Calculated properties

formula	symmetry	system	method	result	experiment
iron phosphorus trisulfide	C2/m	(001) in-plane biaxial strain of +2.25%, no out-of-plane cell relaxation	DFT-LDA	largest spin moment on one atom 3.524 μB	unstrained FePS3 (monoclinic layered, C2/m): ordered moment 4.52 μB (single crystal, for Fe, 2 K, single-crystal neutron diffraction)
GdLaO2Te	P3m1	-	PW91	largest spin moment on one atom 7.018 μB	-
Bi2MnTe4	-	two-dimensional (2D) nanosheet	DFT (PBEsol)	largest spin moment on one atom 4.159 μB	-
Fe4La8O17	C2	-	PBE+U	largest spin moment on one atom 4.220 μB	-
BiSnFe2O6	R3	-	r2SCAN meta-GGA	largest spin moment on one atom 4.000 μB	-
Mn4Sc5Si6	Immm	-	DFT (PBE)	largest spin moment on one atom 2.320 μB	-
GaCrS2Br2	Pmm2	-	HSEsol	largest spin moment on one atom 3.075 μB	-
sodium manganese dioxide	P-1	-3% isotropic strain within the (001) plane	r²SCAN+rVV10	largest spin moment on one atom 3.604 μB	unstrained NaMnO2 (P-1): ordered moment 2.92 μB (for Mn, neutron powder diffraction)
Na2MnNb2O7	Cmcm	-	PBE+U	largest spin moment on one atom 4.630 μB	-
Mn2Cu3LiF12	Cmmm	-	PBE+U	largest spin moment on one atom 4.460 μB	-
CoPt2CrO4	C2/m	-0.75% isotropic strain within the (001) plane	DFT (PBEsol)	largest spin moment on one atom 2.661 μB; mean in-plane stress, positive in tension -3.340 GPa	-
EuSrAsI	R3m	+2.25% shear strain between [1-100] and [0001]	HSEsol	largest spin moment on one atom 6.731 μB	-
HgMnS2	Cm	-1.6% biaxial strain in the (001) plane	DFT (PBE)	largest spin moment on one atom 4.128 μB; energy relative to the unstrained cell 3.217 meV/atom; mean in-plane stress, positive in tension -1.259 GPa	-
Mn2SeSO8	Amm2	spins ferromagnetic	DFT (PBEsol)	largest spin moment on one atom 4.805 μB	-
Sn3GaV2Zr3	P6_3/mcm	-	DFT (PBE)	largest spin moment on one atom 0.000 μB	-
NaAsVO4	R-3	-	r2SCAN meta-GGA	largest spin moment on one atom 2.490 μB	-